Simulation summary

Q: What does DD-PBE0 give for SrCaPd2O6 (Amm2)?
A: The theoretical direct band gap is 1.900 eV.

Task: estimate the HSE06 hybrid DFT result for Sn₄Se₃S (No. 8).
Answer: theoretical energy gap 0.62 eV
As measured, Sn4Se3S (alloy, Pnma) has a band gap of 0.99 eV (77 K).

Task: estimate the DD-r²SCANH result for GaAlB₂N₄ (No. 38) (-2.25% biaxial strain in the (001) plane).
Answer: theoretical direct band gap 5.353 eV

Q: What does r2SCAN meta-GGA give for SiSe₂ (silicon(IV) selenide) (No. 122) (at 6 GPa) (remark: without LO-TO splitting)?
A: The highest optical phonon frequency at Γ is 469 cm⁻¹.
Measurements on SiSe2 (bulk chain structure of edge-sharing tetrahedra, Ibam) at ambient pressure find a highest zone-centre phonon of 515 cm⁻¹ (Raman).

Task: estimate the r2SCAN meta-GGA result for Zn₂SeTe (No. 156) (at 2 GPa).
Answer: atomic volume 24.8 Å^3/atom

Q: What does DFT (PBEsol) give for Al3Zn2Sn (P4/mmm)?
A: The density of states within about 0.2 eV of the Fermi energy is 0.440 states/eV per atom.

Task: estimate the DFT-LDA result for Ge2Sn4SiC (Amm2) (+1.6% uniaxial strain along [100]).
Answer: atomic volume 23.9 Å^3/atom

Task: estimate the DFT (PBEsol) result for AuBC₄N₄ (No. 215) (remark: doubtful).
Answer: m_e* 2.75 m_e

Q: What does HSE06 hybrid DFT give for CdI2-type palladium ditelluride (-1% uniaxial strain along [11-20]) (remark: without LO-TO splitting)?
A: The highest optical phonon frequency at Γ is 190 cm⁻¹.

Task: estimate the DFT-LDA result for ScCd₂BiO₆ (scandium cadmium bismuth oxide) (No. 146).
Answer: atomic volume 12.7 Å^3/atom

Q: What does DFT (PBEsol) give for GaTaO4 (Pnc2)?
A: The theoretical energy gap is 3.42 eV.
In the lab, GaTaO4 (P2/c) shows a band gap of 4.61 eV (powder, diffuse reflectance).

Task: estimate the DFT (PBEsol) result for SbInS₃ (No. 161).
Answer: c44 8.60 GPa

Task: estimate the vdW-DF3-opt1 result for AsSb3Se4Te2 (Pm).
Answer: atomic volume 27.4 Å^3/atom

Q: What does DFT (PBEsol) give for Na₂SrPbCl₆ (sodium strontium lead chloride) (No. 146) (+2.25% shear strain between [11-20] and [1-100])?
A: The energy relative to the unstrained structure is 0.317 meV atom⁻¹ and the τ_shear is 0.161 GPa.

Task: estimate the DFT-LDA result for GaSe (gallium monoselenide) (No. 225).
Answer: theoretical energy gap 0.00 eV
Experimentally, GaSe (P-6m2) has a band gap of 2.03 eV (300 K, quoted from Bube 1960).

Q: What does PBEsol+U+SOC give for Cu₂MnSiSe₄ (No. 121) (on the lattice of Cu2CdSiSe4)?
A: The theoretical energy gap is 0.97 eV.

Task: estimate the HISS result for Ag2CdGeS2Te2 (Fmm2).
Answer: atomic volume 27.2 Å^3/atom

Task: estimate the r2SCAN meta-GGA result for Sr2VWO6 (Fm-3m) (remark: not the ground state; doubtful).
Answer: lowest zone-centre optic mode frequency (negative when imaginary) -83.33 cm⁻¹

Task: estimate the r2SCAN meta-GGA result for Mn₂B (dimanganese boride) (No. 140).
Answer: density of states within about 0.2 eV of the Fermi energy 0.773 states/eV per atom

Q: What does DFT-LDA give for HgZn₂Se₃ (mercury zinc selenide) (No. 5)?
A: The formation energy per atom is -0.39 eV atom⁻¹.

Q: What does r2SCAN meta-GGA give for Sc2TiRh3 (P4/mmm)?
A: The atomic volume is 16.0 Å^3/atom.

Q: What does HSE06 hybrid DFT give for Sc₂NiZn intermetallic (No. 123)?
A: The density of states within about 0.4 eV of the Fermi energy is 0.506 states/eV per atom and the Γ-point frequency of the computational cell's topmost phonon branch is 247.7 cm⁻¹.

Task: estimate the SCAN+rVV10 result for MgCN₂ (magnesium carbodiimide) (No. 166).
Answer: atomic volume 10.6 Å^3/atom

Q: What does PBEsol+DMFT give for Sr2MnTeO6 (Fm-3m) (remark: not the ground state)?
A: The maximum PM-phase persistent d-shell moment is 4.766 μ_B and the largest instantaneous d-shell moment m_inst is 4.791 μ_B.